GGA-PBE predicts that ZrSe2 [P42/nmc] has an a of 4.652 Å, a unit-cell edge length c of 6.731 Å, a calculated density of 5.681 g/cm^3 and an average nearest-neighbor distance ⟨d<sub>NN</sub>⟩ of 2.699 Å. Experimentally, ZrSe2 (P-3m1) has a density of 5.47 g/cm³.
r²SCAN gives PbCaSn<sub>2</sub>O<sub>6</sub> [P4/mmm] a m<sub>e</sub>* of 0.27 mₑ.
rev-vdW-DF2 predicts that C15 HfZn2 [Fd-3m] has a volume of 16.1 Å³ per atom. In experiments on HfZn2 (Fd-3m), the volume is 16.34 Å³/atom (diffraction).
TPSS gives KCuZrS<sub>3</sub> [Cmcm] (-1% equibiaxial strain in (100)) a computed energy gap of 0.76 eV. In the lab, KCuZrS3 (Cmcm) shows an optical gap of 1.4 eV (at an unstated temperature, by diffuse reflectance, on a powder).